Simulation summary

ordered YAl0.5In0.5Br4 in P-1, #2; rVV10; calculated bandgap energy: 1.52 eV
SrSn3S4 (strontium tin sulfide) in R-3m, #166; SevenNet-0 (machine-learned potential) (remark: without LO-TO splitting); top zone-centre optical mode: 250 1/cm
Cd2SnPbPAs3 in P1, #1; LDA; frequency of the lowest Γ-point optical mode (negative values denote imaginary frequencies): 43.91 1/cm
ordered Sr0.5Ca0.5AuAs in Imm2, #44; r2SCAN (remark: doubtful: the cell and its end members may not have kept one structure); ΔH_mix relative to SrAuAs (P63/mmc) and CaAuAs (P63/mmc): 8.884 meV atom⁻¹
Nb-Cr compound Nb5Cr in P4/mmm, #123; HSE06; ΔEf: 0.20 eV/atom
Sc2O2S in Immm; r2SCAN; average volume per atom: 15.7 Å³/atom [lab value: Sc2O2S (P63/mmc): volume 13.43 Å³/atom (diffraction)]
ordered Mg0.5Zn0.5O in P-6m2, #187, uniaxially strained by +0.8% along [1-100]; PBEsol; frequency of the lowest Γ-point optical mode (negative values denote imaginary frequencies): 196.6 1/cm; mean phonon thermal conductivity κph at a temperature of 300 K: 25.62 W m⁻¹ K⁻¹; phonon thermal conductivity perpendicular to the c-axis at 300 K: 22.01 W m⁻¹ K⁻¹; lattice thermal conductivity parallel to c (300 K): 32.84 W m⁻¹ K⁻¹; directionally averaged lattice thermal conductivity at 300 K without isotope scattering: 26.60 W m⁻¹ K⁻¹
HgSnSe (mercury tin selenide) in Cmme, #67, under 6 GPa pressure; r2SCAN; density of states within about 0.2 eV of the Fermi energy: 0.129 states/eV per atom
Li2PbSe3 (lithium lead selenide) in Imm2, #44; SG4; ΔEf: -0.60 eV/atom
Y2S2Se in Immm, +4.5% shear strain between [010] and [100]; r2SCAN; E_strain: 5.043 meV atom⁻¹; shear stress: 1.300 GPa
A15 V3Sn in Pm-3n, #223, under biaxial strain of +1% in the (001) plane, other dimensions fixed; CHGNet 0.3.0 (machine-learned potential) (remark: without LO-TO splitting); top zone-centre optical mode: 190 1/cm
Cu2SnTe3 in Imm2, +1.6% biaxial strain in the (001) plane, other dimensions held; PBEsol+D3; calculated bandgap energy: 0.00 eV